DFT results

## beta-Ga2Se3
r2SCAN-L results
computed band gap: 1.36 eV
measured: band gap 2.04 eV (β, 77 K, indirect, electroabsorption)

## trigonal platinum selenide PtSe2 (P-3m1, trigonal)
HSEsol results
computed band gap: 0.24 eV
measured: PtSe2 (1T, P-3m1): band gap 0.62 eV (film, bilayer, scanning tunneling spectroscopy)

## orthorhombic ZnSb (Pbca, orthorhombic), on the r2SCAN structure
evGW0 results
computed band gap: 0.61 eV
measured: band gap 0.56 eV (orthorhombic, 0 K)

## orthorhombic Ba2SiO4 (Pnma)
PBE+D3 results
computed band gap: 4.93 eV

## ScSI (Pmmn)
HSE06 hybrid DFT results
computed band gap: 2.88 eV

## BaZnOS (Cmcm), on the r2SCAN structure
B3LYP results
computed band gap: 3.88 eV
measured: band gap 3.9 eV (powder, diffuse reflectance)

## tetragonal barium zirconium sulfide Ba3Zr2S7 (P4_2/mnm, tetragonal)
B3LYP results
computed band gap: 2.11 eV
measured: band gap 1.28 eV (single crystal, 295 K, photoluminescence peak)

## witherite (BaCO3)
B3LYP results
computed band gap: 6.52 eV

## thenardite (Na2SO4)
HSEsol results
computed band gap: 7.09 eV

## Li2ZnGe (F-43m)
r2SCAN0 results
computed band gap: 1.12 eV

## monoclinic tantalum chloride TaCl5 (C2/m, monoclinic)
revPBE+D3 results
computed band gap: 2.76 eV

## monoclinic NaCrSi2O6 (C2/c, monoclinic)
rev-vdW-DF2 results
computed band gap: 2.12 eV